{"formula": "Au₃Fe", "sg": "I4/mmm", "xc": "PBEsol+SOC", "N(E) within ~0.2 eV of E_F [states/eV per atom]": 1.014, "largest atomic spin magnetic moment [μB]": 3.105, "magnitude of the largest atomic orbital magnetic moment [μB]": 0.041, "measured": "Au3Fe (alloy, Fm-3m): ordered moment 3 μB (for Fe, SQUID magnetometry)"}
{"formula": "Al₃GaP₃Sb", "sg": "R3m", "xc": "DFT (PBEsol)", "volume per atom [Å³/atom]": 22.3}
{"formula": "AgS₂Sc", "sg": "C2", "xc": "DFT (r2SCAN)", "volume per atom [Å³/atom]": 19.8}
{"formula": "Mn3CoSn8", "sg": "P422", "xc": "hybrid DFT (HSE06)", "N(E) within ~0.4 eV of E_F [states/eV per atom]": 0.381, "spin polarization near the Fermi level [%]": -6.45, "largest atomic spin magnetic moment [μB]": 4.368}
{"formula": "Al₇Ir", "sg": "Pmmm", "xc": "DFT (r2SCAN)", "N(E) within ~0.2 eV of E_F [states/eV per atom]": 0.271}
{"formula": "S₂TaTe₂W", "sg": "P3m1", "xc": "rev-vdW-DF2", "volume per atom [Å³/atom]": 22.9}
{"formula": "Co₂In₃Mn", "sg": "Cmmm", "xc": "r2SCAN+rVV10", "magnetic moment per atom [μB per atom]": 1.02}
{"formula": "HfN₆TaZr₄", "sg": "P3m1", "xc": "PET-MAD-S 1.6 (machine-learned potential)", "volume per atom [Å³/atom]": 11.7}